[PBE] PtV2P2Br2 [C2/m, No. 12]: formation energy = -0.61 eV per atom
[PBE] Cr2O3 [R-3c, No. 167], at a pressure of 10 GPa: mean atomic volume = 9.3 Å³/atom; vs expt.: Cr2O3 (R-3c) at ambient pressure: volume = 9.64 Å³/atom (diffraction)
[vdW-DF-cx] Ta3NbC4 [Pmmm, No. 47]: mean atomic volume = 11.1 Å³/atom
[PBE] Ti3CoPd2Ge3 [Amm2, No. 38], [100] axis strained by +1%, remaining dimensions unchanged: average nearest-neighbor distance ⟨dNN⟩ = 2.501 Å, smallest first-neighbour distance of palladium = 2.504 Å, maximum first-shell Pd–neighbour separation r_max = 3.118 Å
[PBEsol] HfTiN [Cmmm, No. 65], uniaxially strained by -1% along [010]: D(E) averaged from about 0.2 eV below to about 0.2 eV above EF = 0.453 states/eV per atom, strain energy per atom = 1.664 meV/atom, uniaxial normal stress (compression negative) = -3.852 GPa
[LDA] NbWCN [Pmn21, No. 31]: D(E) averaged from about 0.4 eV below to about 0.4 eV above EF = 0.141 states/eV per atom, energy difference ΔE with respect to the Cm ordered configuration = -10.36 meV/atom
[MEAM (force field)] Cu3Au-type TiPt3, +2.4% biaxial strain parallel to (001): mean atomic volume = 15.6 Å³/atom; vs expt.: unstrained TiPt3 (Pm-3m): volume = 14.80 Å³/atom (diffraction)
[r2SCAN] Mg4HfSnO8 [P2/m, No. 10]: formation energy = -2.92 eV per atom
[PBE] SrZn2Ge2 [I4/mmm, No. 139], (001) biaxial strain, ε∥ = +2%, ε⊥ = 0: D(E) averaged from about 0.2 eV below to about 0.2 eV above EF = 0.244 states/eV per atom, strain energy per atom = 5.915 meV/atom, mean biaxial stress (tension positive) = 2.213 GPa
[MACE-MPA-0 (machine-learned potential)] GeHfO4 [P321]: mean atomic volume = 22.6 Å³/atom; vs expt.: GeHfO4 (I41/a): volume = 10.34 Å³/atom (diffraction)
[PBE] Mg13Ni12Al4 [I-43m, No. 217]: mean atomic volume = 15.0 Å³/atom
[HSE06+D3(BJ)-ATM] In2GaAlS6 [R3, No. 146], R3 ordering, 75% unlike pairs: calculated E_gap = 2.02 eV
[SevenNet-l3i5+D3(BJ) (machine-learned potential)] GaBiO4 [P3121, No. 152], (0001) biaxial strain, ε∥ = +3%, ε⊥ = 0: strain energy per atom = 2.586 meV/atom, mean biaxial stress (tension positive) = 0.848 GPa
[r2SCAN] Mg3ZnSe4 [Cmmm, No. 65]: CBM effective mass = 0.24 m0
[PBE] AgMg2InSe4 [Cm, No. 8]: avg. NN distance at the Mg site (4 neighbors) = 2.606 Å
[r²SCAN+SOC] ThAu [Cmcm], +0.5% biaxial strain in the (001) plane: calculated E_gap = 0.00 eV
[r2SCAN] marcasite-type RuAs2, +1% biaxial strain parallel to (001): CBM effective mass = 0.74 m0
[AM05] TiWN [Cm]: D(E) averaged from about 0.2 eV below to about 0.2 eV above EF = 0.367 states/eV per atom
[PBE] Sc3Al2N5 [R-3m, No. 166], uniaxially strained by +0.75% along [11-20]: strain energy per atom = 0.587 meV/atom, uniaxial normal stress (compression negative) = 2.595 GPa
[PET-OMAD-S (machine-learned potential)] Al2PAs [Ima2, No. 46]: mean atomic volume = 21.6 Å³/atom
[PBE0] ZrTiS4 [P-4m2, No. 115] (remark: doubtful: the k-points may have missed a band edge, or a crossing of bands): calculated E_gap = 1.82 eV
[r²SCAN+rVV10] MnS [I-4m2, No. 119], (001) biaxial strain, ε∥ = +2%, ε⊥ = 0: largest atomic spin magnetic moment = 4.292 Bohr magnetons; vs expt.: unstrained MnS (α, Fm-3m): ordered moment = 5 μB (for Mn, low temperature, neutron diffraction)
[PET-OMAD-S+D3(BJ) (machine-learned potential)] LaTiTaO6 [Pna21, No. 33], -1.5% biaxial strain parallel to (001): strain energy per atom = 5.503 meV/atom, mean biaxial stress (tension positive) = -4.804 GPa
[PBE] K3P [P63/mmc, No. 194] (remark: doubtful: the gap is so narrow that the bands may be inverted): CBM effective mass = 0.11 m0
[PBEsol+SOC] RbI [Pm-3m, No. 221], at the lattice parameters of CsI: CBM effective mass = 0.30 m0; vs expt.: unstrained RbI (Fm-3m): electron mass = 0.365 mₑ (the bare band mass, the polaron's being 0.72)
[PBE+D3(BJ)] TiSTe [P-6m2, No. 187]: mean atomic volume = 21.4 Å³/atom
[r2SCAN] SrCaHfSnO6 [F-43m, No. 216]: formation energy = -3.06 eV per atom
[PET-OMAD-S+D3(BJ) (machine-learned potential)] InGaSeTe [R3m, No. 160]: mean atomic volume = 27.6 Å³/atom
[PBE] CdZnW2O8 [P2, No. 3]: formation energy = -1.94 eV per atom
[PBEsol] ScCrH2 [Pmmm, No. 47], uniaxially strained by -1% along [001]: D(E) averaged from about 0.2 eV below to about 0.2 eV above EF = 0.415 states/eV per atom, mean Fermi velocity ⟨vF⟩ = 3.282 10⁵ m/s, near-EF spin polarization = -15.14 %, largest atomic spin magnetic moment = 1.700 Bohr magnetons, strain energy per atom = 0.267 meV/atom, uniaxial normal stress (compression negative) = -1.106 GPa
[LDA] Ta3B2Si [P-3m1], +1.6% uniaxial strain along [0001]: D(E) averaged from about 0.2 eV below to about 0.2 eV above EF = 0.399 states/eV per atom, strain energy per atom = 1.698 meV/atom, uniaxial normal stress (compression negative) = 2.814 GPa
[PBEsol] Rb3Bi [Fm-3m, No. 225], at a pressure of 2 GPa: CBM effective mass = 0.09 m0